Within r2SCAN, triclinic NbV3Se10 (space group #1) is found to have a formation energy of -0.53 eV per atom.
Hg6S2Te3Se (space group P1) was studied in r2SCAN, where its formation energy equals -0.20 eV per atom.
tetragonal CsKMgSe2 (space group #119) was studied in LDA, where its formation energy equals -1.12 eV per atom.
rhombohedral NaRuPb2O6 (space group #146) was studied in r2SCAN, where its formation energy equals -1.24 eV per atom.
Within r2SCAN, Mo3Co (space group Cmmm) is found to have a formation energy of 0.15 eV per atom.
trigonal Cd5SnS4Se2 (space group #164) was studied in PBEsol, where its formation energy equals -0.52 eV per atom.
orthorhombic SrBiAgSe3 (space group #63) was studied in r2SCAN+D3(BJ), where its formation energy equals -0.99 eV per atom.
Within PET-OMAD-S (machine-learned potential), orthorhombic In3SbSeS (space group #63) is found to have a formation energy of -0.33 eV per atom.
Within r2SCAN, hexagonal ScRh3 (space group #194) is found to have a formation energy of -0.63 eV per atom. Measurements on ScRh3 (Pm-3m) find a formation enthalpy of -206.8 kJ/mol (powder, direct synthesis calorimetry).
tetragonal ZrRuIr6 (space group #123) was studied in MACE-MPA-0 (machine-learned potential), where its formation energy equals -0.32 eV per atom.
Within PBEsol, hexagonal SrAg3AlGa (space group #194) is found to have a formation energy of -0.26 eV per atom.
Within LDA, ZrGe (space group F-43m) is found to have a formation energy of 0.29 eV per atom.